Simulation summary

Bi$_{2}$SeS$_{2}$ in R$\bar{3}$m, #166 | r²SCAN+rVV10 | density ρ 6.86 g/cm³ | signed distance to the hull of all other phases (positive above) 42 meV per atom | cohesive energy 3.20 eV atom⁻¹
HfTe3 in P21/m, compare: mixture | RPBE | GGA-RPBE energy gap 0.00 eV
Sr2Rh2Si in C2/c, neutral Sr vacancy | r2SCAN | change in net magnetic moment per vacancy 0.00 μB
indium gallium zinc oxide (ZnInGaO$_{4}$) in C2/m, #12 | r2SCAN | E$_{f}$ -1.89 eV atom⁻¹
Ag2MgSiSe4 in I-42m | r²SCAN+rVV10 | bulk modulus 57 GPa
Nd3Ru2Ga3 in Cmcm | r2SCAN (remark: 4f moments left out) | magnetic moment per atom 0.00 μB per atom
Ba7B4Se13 in C2/c | r²SCAN+rVV10 | atomic volume 28.7 Å³ per atom [expt.: volume 28.81 Å³/atom (diffraction)]
TlAlSiO$_{4}$ in P2$_{1}$/c, #14 | r²SCAN+rVV10 | E$_{f}$ -2.74 eV atom⁻¹
Hg$_{2}$SiO$_{4}$ in Fddd, #70 | r²SCAN+D4 | exfoliation energy normalised by in-plane area 50.0 meV/Å²
AgCd$_{3}$ in P$\bar{6}$m2, #187 | r²SCAN+rVV10 | shear modulus of elasticity 28 GPa | modulus of elasticity in tension 74 GPa
BaS3 in P21212 | HSE06 | calculated energy gap 1.99 eV [expt.: BaS3 (P-421m): band gap 2.51 eV (nanostructure, diffuse reflectance)]
Ni$_{5}$Ge$_{3}$ in C2/c, #15 | r2SCAN | density ρ 8.77 g/cm³ | signed distance to the hull of all other phases (positive above) -3 meV per atom | cohesive energy 4.63 eV atom⁻¹ | total DOS at the Fermi energy 0.56 per eV per atom